Calculated properties

Calculations on B2 NiAl (Pm-3m) with PBE yield an elastic stiffness constant C44 of 117.2 GPa, a Poisson's ratio from the Hill-averaged bulk and shear moduli of 0.304, a longitudinal acoustic velocity (polycrystalline average) of 6.585 km s⁻¹, a vt (polycrystal) of 3.494 km s⁻¹ and a θD from elastic constants of 506.2 K. Experimentally, it has a C44 of 112.1 GPa (single crystal) and a Poisson's ratio of 0.313 (polycrystal, 295 K).
With PBE+U, we obtain for GdGaAl4 (P6322, No. 182) a heat of formation of -0.25 eV/atom.
Calculations on ZnTi2P2Cl2 (Cm, No. 8) with PET-OMat-S (machine-learned potential) yield a GH of 17.90 GPa, a VRH-averaged elastic modulus E of 46.72 GPa, a Poisson's ratio from the Hill-averaged bulk and shear moduli of 0.305, a longitudinal acoustic velocity (polycrystalline average) of 4.312 km s⁻¹, a vt (polycrystal) of 2.284 km s⁻¹ and a θD from elastic constants of 278.5 K.
Calculations on willemite-II Si3N4 (I-43d, No. 220) (biaxially strained by -0.5% in the (111) plane) with PBE yield a calculated lowest direct bandgap of 4.210 eV. Experiment gives unstrained Si3N4 (γ, spinel, Fd-3m) a band gap of 5.05 eV.
With PBEsol, we obtain for AgIn2Sn2 (I4/mmm, No. 139) a volume per atom of 24.0 Å3/atom.
With r2SCAN, we obtain for CuGeSb2S5 (P3m1, No. 156) (biaxially strained by -0.5% in the (0001) plane) an electronic DOS in a window of about ±0.2 eV centered on the Fermi energy of 0.452 states/eV per atom.
Calculations on spinel Hf3N4 with PBEsol yield a lattice parameter a of 9.004 angstrom, a mass density of 10.76 g/cm3 and a mean distance to the closest neighbouring atom of 2.103 angstrom. As measured, Hf3N4 (cubic (c-Hf3N4), I-43d) has a density of 13.06 g/cm³.
With PBE+D3(BJ), we obtain for ZrSn2S4Se2 (P3m1) a lattice parameter a of 3.698 angstrom, a lattice constant c of 17.52 angstrom, a mass density of 4.918 g/cm3 and a mean distance to the closest neighbouring atom of 2.604 angstrom.
Calculations on Ta2Br (C2/m, No. 12) with PBEsol yield a heat of formation of 0.08 eV/atom.
Calculations on MnFe2Pt4Co5 (Pmmm, No. 47) with SevenNet-l3i5 (machine-learned potential) yield a heat of formation of -0.15 eV/atom.
Calculations on PbSb (Fm-3m) (on the lattice of PbBi) with PBE yield a mean distance to the closest neighbouring atom of 3.268 angstrom and a mean Sb-site bond distance (CN = 6) of 3.268 angstrom.
With LDA, we obtain for HfZr2S6 (Immm) a mass density of 5.302 g/cm3, a mean distance to the closest neighbouring atom of 2.645 angstrom, a lattice parameter a of 4.345 angstrom, a cell length b of 6.133 angstrom, a lattice constant c of 13.01 angstrom and a mean S-site bond distance (CN = 4) of 2.657 angstrom.